Computed values

HfTi3C2N2 [Cmmm, #65] (on the lattice of Ti3NbC2N2) was studied in r2SCAN+SOC, where its density of states within about 0.2 eV of the Fermi level equals 0.303 states/eV per atom.

Within PET-OMat-S+D3(BJ) (machine-learned potential), Ge2Sn3S4Se6 [P3m1, #156] (remark: without LO-TO splitting) is found to have a top optical phonon of 338 cm⁻¹.

B2Al4P5As [P3m1, #156] was studied in CHGNet 0.3.0 (machine-learned potential), where its volume equals 17.6 Å³ per atom.

Within revPBE0, Hf2Pb3O7 [I4/mmm, #139] is found to have a lowest optical phonon at the zone centre (negative if imaginary) of -102.8 cm⁻¹.

GaCu2LaGe [I4mm, #107] was studied in PET-OMAD-S (machine-learned potential), where its elastic constant C44 equals 26.24 GPa, its Poisson's ratio (Hill average) equals 0.335, its longitudinal speed of sound in a polycrystal equals 4.196 km/s, its transverse speed of sound in a polycrystal equals 2.092 km/s and its elastic Debye temperature equals 268.0 K.

Al2RhTi [P4/mmm, #123] was studied in PET-OMAD-S (machine-learned potential), where its elastic constant C44 equals 106.7 GPa, its Poisson's ratio (Hill average) equals 0.254, its longitudinal speed of sound in a polycrystal equals 6.465 km/s, its transverse speed of sound in a polycrystal equals 3.714 km/s and its elastic Debye temperature equals 503.1 K.

NaLiSO4 [I-4, #82] was studied in TM, where its volume equals 13.2 Å³ per atom. Experiment gives NaLiSO4 (P31c) a volume of 11.83 Å³/atom (296 K, diffraction).

Within MACE-MPA-0 (machine-learned potential), RuLaBaO4 [I4mm, #107] (remark: without LO-TO splitting) is found to have a top optical phonon of 586 cm⁻¹.

Al5GaN5As [R3, #146] was studied in GGA-PBEsol, where its hole mass (harmonic mean over directions) equals 0.703 m_e, its shear modulus (Hill average) equals 86.73 GPa, its Young's modulus (Hill average) equals 220.1 GPa, its elastic constant C11 equals 291.7 GPa and its elastic constant C12 equals 114.0 GPa.

Within r²SCAN, L10 PdMn [P4/mmm, #123] (-0.5% biaxial strain in the (001) plane) is found to have a density of states within about 0.4 eV of the Fermi level of 0.326 states/eV per atom, a highest zone-centre vibration of the computed cell of 213.4 cm⁻¹, a largest spin moment on one atom of 4.238 μB, an energy relative to the unstrained cell of 0.294 meV/atom and a mean in-plane stress, positive in tension of -0.582 GPa. When unstrained PdMn (CuAuI type, P4/mmm) is measured, the ordered moment is 4.4 μB (for Mn, 298 K, neutron diffraction).

Within LDA, AlGa3AsSb3 [P3m1, #156] (-3% uniaxial strain along [11-20]) is found to have a theoretical band gap of 0.00 eV.

Within r2SCAN+rVV10, Ag8SF6 [R-3] (+1.5% biaxial strain in the (10-10) plane) is found to have an energy relative to the unstrained cell of 0.557 meV/atom and a mean in-plane stress, positive in tension of 0.390 GPa.